First-principles data

formula, space group, functional, result, lab value
BaPd2S4, P21/m, r2SCAN+rVV10, magnetization M 0.00 μ_B/atom, -
AlAsO4, I41md, derived from r2SCAN and from AFQMC on cohesion (with the RPA's size correction), volume-normalised AFQMC cohesive energy 0.576 eV/Å³, -
Cu4TiS4, I-42m, HSE06, calculated minimum direct energy gap 2.74 eV, -
half-Heusler LiMgP, F-43m, "HSE06's gap, shifted by Allen-Heine-Cardona theory (PBEsol) and a learned potential's expansion (of a structure that only it relaxed)", calculated 300 K electronic bandgap 2.04 eV, "band gap 2.3 eV (cubic MgAgAs type (C1b, half-Heusler), powder, 300 K, UV-Vis diffuse reflectance)"
Ni3TeO6-type Mn2FeWO6, -, r²SCAN, magnetization M 0.00 μ_B/atom, -
Li5CuS3, P4/nmm, r²SCAN, ΔHf -1.28 eV atom⁻¹, -
HTT La2CuO4, -, r2SCAN+rVV10, largest local moment 0.50 μ_B; saturation magnetic polarisation Js 0.00 T; energy of the lowest non-ferromagnetic order relative to the ferromagnetic state -94 meV per magnetic atom, "La2CuO4 (Cmce): ordered moment 0.6 μB (for Cu, neutron diffraction)"
Sr2MnVO6, Fm-3m, r²SCAN, crystallographic density Dx 5.67 g/cm³; cohesive energy 5.68 eV atom⁻¹; total DOS at the Fermi energy 0.212 per eV per atom, -
NaMg2InTe4, Pc, r2SCAN+rVV10, ΔHf -0.85 eV atom⁻¹, -
Cs2NiAuO4, P-1, r2SCAN+U, crystallographic density Dx 5.19 g/cm³; signed distance to the hull of all other phases (positive above) 0 meV atom⁻¹, -
Ca2TiF6, Immm, r²SCAN, atomic volume 12.7 Å³/atom, -
Mn2CrVTe4, C2/c, r²SCAN, crystallographic density Dx 6.27 g/cm³; cohesive energy 3.47 eV atom⁻¹; total DOS at the Fermi energy 0.13 per eV per atom, -
Na3TiSb2, Ibam, r²SCAN, ΔHf -0.57 eV atom⁻¹, -
Li2BaOs2O7, I4/mmm, r²SCAN, ΔHf -1.79 eV atom⁻¹, -
KCu4Se4, Cmmm, "PBEsol, at 300 K with vibrations", atomic volume at room temperature with phonon contributions (PBEsol) 23.35 Å³/atom, -
(CO2)(C3N3Cl3), C2/m, r2SCAN+D4, magnetization M 0.00 μ_B/atom, -
Sr2Cu9Ga8, R-3m, r²SCAN, ΔHf -0.22 eV atom⁻¹, -
SrCaS2, P4/mmm, HSEsol, atomic volume 24.7 Å³/atom, -
Ba6FeO7, Immm, r2SCAN+U, crystallographic density Dx 5.96 g/cm³; signed distance to the hull of all other phases (positive above) 17 meV atom⁻¹, -
KAuI2, I-42m, r2SCAN+rVV10, ΔHf -0.84 eV atom⁻¹, -
SrSO4·H2O, P32, DD-r2SCANH with spin-orbit coupling, calculated VBM–CBM gap 10.28 eV, -
VCr2SiB4, Pmmm, PBE, calculated VBM–CBM gap 0.00 eV, -
Nb6GaSn, Pm-3, r²SCAN, largest local moment 0.15 μ_B; saturation magnetic polarisation Js 0.14 T; spin polarization ratio at the Fermi energy (absolute value) 0.0 %; energy of the lowest non-ferromagnetic order relative to the ferromagnetic state 4 meV per magnetic atom, -
ordered Be3As1.5P0.5, P42/nmc, r²SCAN, magnetization M 0.00 μ_B/atom, -